DFT results

With r²SCAN, at 300 K with vibrations, we obtain for trigonal Re6Sr4O19 (P-3m1) a r2SCAN volume at 300 K including vibrational effects of 14.43 Å^3/atom.
Calculations on rhombohedral LuBr3 (R-3c) with r2SCAN yield a ΔHf of -2.03 eV per atom.
With r2SCAN, we obtain for trigonal Mn2AgLaBa3O9 (P321) a maximum local magnetic moment of 2.50 μ_B, a magnetic polarization J of 0.00 T and a ferromagnetic stabilization energy relative to the lowest competing magnetic order of -9 meV per magnetic atom.
With r2SCAN, we obtain for tetragonal CuSc2N (P4/nmm) a theoretical density of 4.92 g/cm3, an energy relative to the most stable decomposition products of 37 meV per atom, a crystal binding energy relative to isolated atoms of 5.37 eV per atom and a N(EF) of 0.30 per eV per atom.
With r2SCAN, we obtain for rutile NbO2 a polarization contrast in reflectance at 633 nm of 75 points, a mean imaginary relative permittivity ε″ due to interband transitions in the 800–2500 nm range of 2.1, an average C_abs/V of a small sphere in water (λ = 700–1350 nm) of 14.3 μm² per μm³ and an average C_abs/V of a small sphere in water (λ = 400–700 nm) of 24.3 μm² per μm³.
Calculations on monoclinic La2Si2As2P3H (P21) (temperature: 300) with r2SCAN yield a κL along the highest-κ direction at 300 K (r2SCAN, BTE) of 7.71 W/m-K, an average lattice thermal conductivity κL at 300 K without isotope scattering (Boltzmann transport equation, r2SCAN) of 5.12 W/m-K, a proportion of heat-carrying phonon scattering due to four-phonon interactions in an r2SCAN BTE calculation at 300 K of 5.8 %, a phonon mean free path at 50% cumulative lattice thermal conductivity at 300 K (BTE, r2SCAN) of 41.7 nm, a κL along a at 300 K (BTE, r2SCAN) of 5.27 W/m-K and a lattice thermal conductivity along the b axis at 300 K (BTE, r2SCAN) of 7.71 W/m-K.
When GeTe (Fm-3m) is measured, the volume is 27.27 Å³/atom (diffraction). Calculations on GeTe (P213) with r²SCAN+rVV10 yield a volume of 27.3 Å^3/atom.
Calculations on monoclinic VBrF2 (C2/m) with r²SCAN+U+rVV10 yield a bulk modulus B of 37 GPa.
Calculations on the monoclinic ZnSb2 (11-2) surface (C2/c) with r2SCAN yield a surface energy γ of 0.47 J/m^2.
Calculations on the orthorhombic PtNi2 (011) surface (Immm) with r2SCAN yield a surface energy γ of 2.04 J/m^2.
Calculations on Fe4B6O13 (I-42m) with r²SCAN+U yield a maximum local magnetic moment of 3.34 μ_B, a magnetic polarization J of 0.00 T and a ferromagnetic stabilization energy relative to the lowest competing magnetic order of -30 meV per magnetic atom.
With r²SCAN+U, we obtain for cubic Cu12K14O13 (Pm-3m) a theoretical density of 3.01 g/cm3 and an energy relative to the most stable decomposition products of 40 meV per atom.